L11 PtCu [R-3m], uniaxially strained by +2% along [0001] by DFT (PBE) => average strain perpendicular to the loading direction -0.453 %
TaGe2 [P6222], +3% uniaxial strain along [0001] by DFT (PBEsol) => density of states within about 0.2 eV of the Fermi energy 0.432 states/eV per atom, longitudinal stress in uniaxial tension (+) or compression (−) 10.62 GPa
bismuth selenide bromide [Pnma], uniaxially strained by +1.6% along [100] by DFT-LDA => theoretical energy band gap 1.32 eV; vs measured: unstrained BiSeBr (Pnma): band gap 1.5 eV (experimental value quoted from Springer Materials)
α-bismuth iron oxide, under 10 GPa pressure by DFT (PBEsol) => magnetization M 0.00 μ_B/atom; vs measured: BiFeO3 (perovskite): saturation moment per atom 0.01 μB (in a saturating field, 5 K, weak ferromagnetism of canted antiferromagnet, epitaxial film, SQUID magnetometry)
sodium tetrafluoroantimonate(III) [R-3m] by r2SCAN+D3(BJ) (remark: doubtful) => directional harmonic mean hole mass ⟨1/m_h*⟩⁻¹ 2.779 m_0
HfSnS₄ [P4/mmm], under 1 GPa pressure by DFT (PBE) => cell volume per atom 21.0 Å3/atom
Na₂TaNbO₆ [R3], ε_biax = +2% in the (0001) plane, all other strains zero by DFT (PBE) => strain energy E_s 7.418 meV/atom, mean in-plane normal stress in the tension-positive convention 4.772 GPa
FeCo₂PtNi₄ [P-4m2] by EAM (force field) => second-order elastic constant C44 110.1 GPa, ν_H 0.342, longitudinal wave velocity of the polycrystalline aggregate 4.904 km/s, transverse acoustic velocity v_T in polycrystalline form 2.404 km/s, θ_D from elastic constants 358.3 K